DFT results

HfFeNiSi$_{2}$ in I-4m2, -0.8% uniaxial strain along [001] / MS-B86bl / V/N 13.2 Å³/atom
YGe2NbO8 in I-4, on the lattice of ScGe2NbO8 / CAM-B3LYP / theoretical energy band gap 7.89 eV
Ga3Al2P3Sb2 in Imm2 / DFT-PBEsol / compression modulus 70 GPa
AlIn$_{3}$S$_{2}$Se$_{4}$ in P1 / DFT (r2SCAN) / average electronic part of the relative permittivity 5.813 / isotropically averaged refractive index n(λ → ∞) 2.411
MgHgO$_{2}$ in P6$_{3}$/mmc / DFT (r2SCAN) / ΔH$_{f}$ -1.70 eV atom⁻¹
Ga$_{5}$P$_{3}$As$_{2}$ in Cm, at 1 GPa / DFT-PBEsol / largest P–ligand distance in the first coordination shell 2.360 Å / ΔV/V$_{0}$ -1.224 %
MgCu$_{2}$SiSTe$_{3}$ in Cm / DFT-PBEsol / hole effective mass (harmonic mean over directions) 0.292 m_e
Sc$_{3}$N$_{2}$ in R-3m / DFT-PBEsol (remark: without LO-TO splitting) / highest-frequency Γ mode without LO–TO splitting 528 1/cm
K$_{3}$Sc$_{2}$AlSb$_{3}$H$_{3}$ in R3 / r2SCAN+SOC / V/N 28.2 Å³/atom
FeIr$_{7}$ in Fm-3m, at 20 GPa / PBEsol+DMFT (remark: not the ground state) / largest long-lived d-shell local moment in the paramagnetic state 1.005 Bohr magnetons / largest instantaneous d-electron local moment 2.094 Bohr magnetons / quasi-particle mass in units of the bare band mass 1.294
CoSn$_{2}$ in I4/mcm, -3% uniaxial strain along [110] / SG4 / theoretical energy band gap 0.00 eV
ScTaTi2P2 in I4mm / HSEsol / electronic density of states near the Fermi level (within about 0.2 eV) 0.283 states/eV per atom
CdSiF$_{6}$ in R-3, +2% biaxial strain in the (10-10) plane, other dimensions held / DFT-PBEsol (remark: without LO-TO splitting) / highest-frequency Γ mode without LO–TO splitting 685 1/cm
SrPdBr$_{6}$ in R-3 / DFT (r2SCAN) / calculated density 4.546 g/cm^3 / mean nearest-neighbor separation 2.571 Å / a 6.710 Å / cell parameter along the c axis 18.93 Å / first-shell ⟨d⟩ at the Br site 2.492 Å
KCO$_{3}$ in R-3c / DFT-PBEsol / V/N 17.5 Å³/atom; vs observed: KCO3 (P21/c): volume = 15.33 Å³/atom (diffraction)
MgHg$_{2}$ZnSe$_{4}$ in P-42m / PET-OMat-S (machine-learned potential) (remark: without LO-TO splitting) / highest-frequency Γ mode without LO–TO splitting 267 1/cm
TiPtCu$_{2}$ in P4/mmm, on the lattice of HfPtCu2 / DFT (r2SCAN) / lowest Γ-point phonon frequency excluding acoustic modes (imaginary reported as negative) 90.47 1/cm
ZrGeO$_{4}$ in Cmmm / TASK / hole effective mass (harmonic mean over directions) 1.728 m_e
Pd$_{8}$TeS in P-4, -2.4% biaxial strain in the (001) plane, other dimensions held / DFT (r2SCAN) / lowest Γ-point phonon frequency excluding acoustic modes (imaginary reported as negative) 64.86 1/cm
CsLiSe in P4/nmm / DFT (LDA) / V/N 26.7 Å³/atom
CdAt$_{2}$ in R-3m, at 2 GPa / HSE06+D3 / a 4.276 Å / cell parameter along the c axis 20.41 Å / calculated density 8.208 g/cm^3 / mean nearest-neighbor separation 3.044 Å / minimum first-shell coordination distance d$_{min}$ of Cd 3.044 Å / largest Cd–ligand distance in the first coordination shell 3.044 Å
SnSiO4 in I-4, at 2.5 GPa / PET-MAD-S 1.6 (machine-learned potential) / V/N 16.1 Å³/atom
Ba$_{2}$ZnCd$_{3}$Al$_{2}$Si$_{2}$ in C2 / PET-OMAD-S (machine-learned potential) / Voigt–Reuss–Hill shear modulus 36.80 GPa / Hill-averaged Young's modulus 90.08 GPa / highest Gamma-point phonon wavenumber of the calculated cell 341.8 1/cm / ν$_{H}$ 0.224 / polycrystalline longitudinal elastic wave velocity v$_{l}$ 4.264 km s⁻¹ / transverse wave speed c$_{T}$ in a polycrystalline solid 2.543 km s⁻¹
Na$_{2}$HgGeSe$_{4}$ in I-42m / DFT-PBEsol / compression modulus 28 GPa
MnTiNbAu in P4mm / PBEsol+DMFT / largest long-lived d-shell local moment in the paramagnetic state 2.891 Bohr magnetons / largest instantaneous d-electron local moment 3.238 Bohr magnetons
NaSeO$_{4}$ in P-1 / DFT (r2SCAN) / static dielectric constant κ 5.7
WMo in Fd-3m / DFT (LDA) / V/N 15.2 Å³/atom
BaSrPt$_{2}$Ga$_{2}$Sn$_{4}$ in Amm2 / PET-OMat-S (machine-learned potential) / Voigt–Reuss–Hill shear modulus 25.07 GPa / Hill-averaged Young's modulus 65.94 GPa / highest Gamma-point phonon wavenumber of the calculated cell 188.4 1/cm / formation energy referenced to the I4mm phases of BaPtGaSn$_{2}$ and SrPtGaSn$_{2}$ 1.256 meV per atom / ν$_{H}$ 0.315 / polycrystalline longitudinal elastic wave velocity v$_{l}$ 3.402 km s⁻¹
AgGa$_{4}$AlTe$_{8}$ in P-42m / hybrid DFT (HSE06) / calculated density 5.380 g/cm^3 / mean nearest-neighbor separation 2.634 Å / a 5.963 Å / cell parameter along the c axis 12.45 Å / mean distance d$_{avg}$ of the 3 nearest atoms from the Te site 2.674 Å
CuZn2Al in I-4m2 / DFT (r2SCAN) / electronic density of states near the Fermi level (within about 0.2 eV) 0.302 states/eV per atom / Fermi-surface average of v$_{F}$ 11.25 10⁵ m/s / ħω_p (directional average) 9.135 eV / ab-plane unscreened plasma frequency 9.328 eV / bare c-axis plasma frequency ω$_{p}$,c 8.736 eV / direction-averaged ρλ 7.532 10⁻¹⁶ Ω m²
GaSbNAs in Pmn21 / DFT (r2SCAN) / average electron effective mass 0.30 m_e
TiAl3-type VPd$_{3}$, +4.5% shear strain between [100] and [001] / DFT (r2SCAN) / mean nearest-neighbor separation 2.674 Å / minimum first-shell coordination distance d$_{min}$ of Pd 2.670 Å / largest Pd–ligand distance in the first coordination shell 2.807 Å